First-principles data

Ga₂Al₂ScN₅ in Imm2, orthorhombic, Imm2 ordering, 40% unlike pairs by HSE06 -> unit cell dimension a 4.519 angstrom, cell length b 22.62 angstrom, unit cell dimension c 3.195 angstrom, volumetric mass density 4.436 g cm⁻³, mean nearest-neighbour distance 1.937 angstrom
β-Be₃N₂, -1.5% biaxial strain parallel to (0001) by HSE06 -> theoretical minimum direct energy gap 6.220 eV, hole effective mass mh* harmonically averaged over directions 0.751 mₑ, ΔE vs. the undeformed cell 6.188 meV atom⁻¹, mean in-plane stress σ∥ (positive = tensile) -9.901 GPa [experimental value: Be3N2 (Ia-3): band gap = 3.8 eV (film, ellipsometry)]